| Formula | Symmetry | Case | Method | Remark | Result | observed |
|---|---|---|---|---|---|---|
| ZrIrGa2 | Cmcm, orthorhombic | - | BLYP | - | density of states within about 0.4 eV of the Fermi energy 0.461 states/eV per atom | - |
| Pt2CuIn (100) surface | I4/mmm, tetragonal | 6.0 Å slab | HSE12s | - | density of states within about 0.2 eV of the Fermi energy 0.221 states/eV per atom | - |
| Sc4IrCu2In | R-3m, rhombohedral | v_In (q = 0) defect, 32 atoms per supercell | r2SCAN+D3(BJ) | - | density of states within about 0.4 eV of the Fermi energy 0.614 states/eV per atom | - |
| CaCoF4 (001) surface | I4_1/a, tetragonal | 10.9 Å slab | HISS | - | theoretical band gap 6.56 eV | - |
| V12SnGe3 | Pmmm | - | HSE06 | - | density of states within about 0.4 eV of the Fermi energy 0.819 states/eV per atom | - |
| Ta2Ru5Co | P4/mmm, tetragonal | v_Ta (q = 0) defect (next to 4 Co and 8 Ru), 32 atoms per supercell | r2SCAN+rVV10 | doubtful: the cells may be in different spin or electronic states, so their differences needn't come from the stated change | density of states within about 0.4 eV of the Fermi energy 1.046 states/eV per atom; total spin magnetic moment of the cell 8.781 μB | - |
| Cs5CuSb2 (11-20) surface | R-3m, rhombohedral | 9.5 Å slab | HSE06 | - | mean NN distance 3.201 Å; extent of the slab's atomic coordinates along the surface normal 7.395 Å; closest atom–atom distance 2.519 Å | - |
| HgZn2S2Se (11-20) surface | R3m, rhombohedral | 3.9 Å slab | r²SCAN | - | electron affinity 3.62 eV | - |
| Zn8Se3Te5 | Cm, monoclinic | Bi_Te defect (site 5 of 5), 5% Bi doping | r²SCAN | - | cell length a 28.64 Å; b lattice parameter 4.171 Å; lattice constant c 7.314 Å; average nearest-neighbor distance at the 4-coordinate dopant site 2.653 Å; ΔV_atom/V_atom 0.157 % | - |
| CdO | Fm-3m | - | r²SCAN | doubtful: the average over energy may be far from the value at the Fermi level itself, and can even change the other way | density of states within about 0.4 eV of the Fermi energy 0.237 states/eV per atom | - |
| CoCuAl | P3m1, trigonal | v_Cu (q = 0) defect, pure-element reservoirs, 27-atom supercell | SevenNet-0 (machine-learned potential) | - | formation energy E_f 1.07 eV | - |
| ScZrRuIn | P4mm, tetragonal | - | PBEsol | without LO-TO splitting | highest phonon wavenumber at q = 0 (without LO–TO splitting) 265 cm⁻¹ | - |
| vacancy-ordered double perovskite Rb2TiCl6 | Fm-3m | - | vdW-DF | - | Hill shear modulus 6.95 GPa; Young's modulus (Voigt–Reuss–Hill average) 18.04 GPa; second-order elastic constant C11 20.76 GPa; second-order elastic constant C12 11.94 GPa; second-order elastic constant C44 9.43 GPa; Voigt-Reuss-Hill Poisson ratio ν_VRH 0.298 | - |
| In8AlGaP6Sb4 | C2 | - | r²SCAN | - | volume 28.1 Å^3/atom | - |
| FePd3Pt | Cm | - | EAM (force field) | - | transverse elastic wave velocity in the polycrystal 2.168 km s⁻¹; Debye temperature from elastic constants 302.1 K | - |
| CdZn2Se3 (010) surface | Cc, monoclinic | 6.1 Å slab | HSE06 | - | theoretical band gap 2.63 eV | - |
| KAgF4 | I4/mcm, tetragonal | O_F defect, 12.5% O doping | TASK | - | total spin magnetic moment of the cell 1 μB; largest local spin magnetic moment μ_spin 0.871 μB | - |
| Ba4CuZn | P4/mmm, tetragonal | - | mBEEF | - | density of states within about 0.2 eV of the Fermi energy 1.070 states/eV per atom | - |
| ScInN2 | P4mm, tetragonal | v_In (q = 0) defect (site 1 of 3), 48 atoms per supercell | vdW-DF2 | - | largest local spin magnetic moment μ_spin 0.115 μB | - |
| monoclinic InVO4 | C2/m, monoclinic | Ge_In defect (site 2 of 2), 1 out of 4 | optB88-vdW | - | total spin magnetic moment of the cell 0.999 μB; largest local spin magnetic moment μ_spin 0.338 μB | - |
| Zn3Hg5Se4Te4 | Cm, monoclinic | - | Stillinger-Weber (force field) | - | bulk modulus B 53 GPa | - |
| ZrPt5As | P4/mmm, tetragonal | - | vdW-DF3-opt2 | - | density of states within about 0.4 eV of the Fermi energy 0.425 states/eV per atom | - |
| LiSc2TaO6 | R3, rhombohedral | v_O (q = 0) defect (4-fold site), pure-element reservoirs, 70-atom supercell | r2SCAN+D3(BJ)-ATM | - | formation energy E_f 6.66 eV | - |
| LaCuO2 | P6_3/mmc, hexagonal | Co_Cu defect, 1 out of 8 | HSE06 | doubtful: it includes the strain energy of another functional's geometry | ΔE_sub -0.34 eV | - |
| LaRuNAs | P4/nmm | (100) surface, 8.1 Å film | BLYP | doubtful: it includes the strain energy of another functional's geometry | specific surface energy 0.92 J/m2 | - |
| K2AuAsS4 | P2_1/m, monoclinic | S_Au (q = 0) defect, 32 atoms per supercell | r²SCAN | - | total spin magnetic moment of the cell 1 μB; largest local spin magnetic moment μ_spin 0.282 μB | - |
| Hf6ZrTiN2 | Fm-3m, cubic | - | r2SCAN+D3(BJ) | - | density of states within about 0.4 eV of the Fermi energy 0.847 states/eV per atom; ΔH_mix relative to Hf3ZrN (Pm-3m) and Hf3TiN (Pm-3m) 9.422 meV atom⁻¹ | - |
| Cr2GaC (11-20) surface | R3m, rhombohedral | 4.2 Å slab | r²SCAN | - | theoretical band gap 0.00 eV | bulk Cr2GaC (Cr2AlC type, P63/mmc): band gap 0 eV (a metal, no gap) |
| Cr9Ru4 | R-3m, rhombohedral | - | r2SCAN+rVV10 | - | density of states within about 0.4 eV of the Fermi energy 0.974 states/eV per atom | - |
| GaAlBi2 (110) surface | I-42d, tetragonal | 4.5 Å slab | r²SCAN | - | mean NN distance 2.710 Å; extent of the slab's atomic coordinates along the surface normal 2.892 Å; closest atom–atom distance 2.706 Å | - |
| Ga2S2Se | I41md | - | r²SCAN | - | cell length a 6.905 Å; lattice constant c 10.48 Å | - |
| RuRh4 | C2/m, monoclinic | - | PBEsol | - | Debye temperature from elastic constants 531.4 K | Rh0.8Ru0.2 (alloy, Fm-3m): Debye temperature 454.7 K (calorimetric, adiabatic calorimetry at 1.4-4.2 K) |